Within PBEsol+U, O₆Pb₂SnTi in R3m is found to have a mean electron mass of 0.37 m_e.

Within r2SCAN, Ca₂O₁₃Ti₄V₂ in C2/m is found to have a net moment of 0.19 μB/atom.

3R-molybdenum disulfide (+2.25% shear strain between [0001] and [11-20]) was studied in GFN1-xTB (tight binding) (remark: doubtful: it relaxed to a cell whose proportions differ from the given one's by over 8%), where its lowest optical phonon at the zone centre (negative if imaginary) equals 239.6 cm⁻¹.

In the lab, ScBO3 (R-3c) at ambient pressure shows a volume of 9.93 Å³/atom (diffraction). Within PET-OMat-S (machine-learned potential), calcite-type scandium borate (at 3 GPa) is found to have a volume of 10.1 Å³/atom.

LiNaSi₂ in C2/c was studied in PBE, where its energy of formation equals 0.24 eV/atom.

Within PBEsol, Al₇Pd₃ in Im3̄m is found to have a density of states within about 0.4 eV of the Fermi level of 0.242 states/eV per atom.

CdMgS₄Zn₂ in P3m1 (-0.5% biaxial strain in the (0001) plane) was studied in PBEsol, where its energy relative to the unstrained cell equals 0.479 meV/atom and its mean in-plane stress, positive in tension equals -0.578 GPa.

Within PBEsol, NaLiGa2Se4 in C2221 is found to have an energy of formation of -0.81 eV/atom.

MnCdTe2 in R3m (at 2 GPa) was studied in PET-OMat-S (machine-learned potential) (remark: not the ground state), where its volume equals 32.5 Å³/atom.

When unstrained BN (phase not stated) is measured, the electronic permittivity is 4.5. Within PBE, wurtzite boron nitride (-1.5% biaxial strain in the (0001) plane) is found to have a lowest optical phonon at the zone centre (negative if imaginary) of 473.8 cm⁻¹ and a mean electronic relative permittivity of 4.607.

In experiments on NiBi (P63/mmc), the band gap is 0 eV (B8_1, a metal, no gap). Within PBEsol, NiAs-type nickel bismuthide is found to have a theoretical band gap of 0.00 eV.

Within SCAN, VMoGeSi3 in Amm2 is found to have a density of states within about 0.2 eV of the Fermi level of 0.340 states/eV per atom.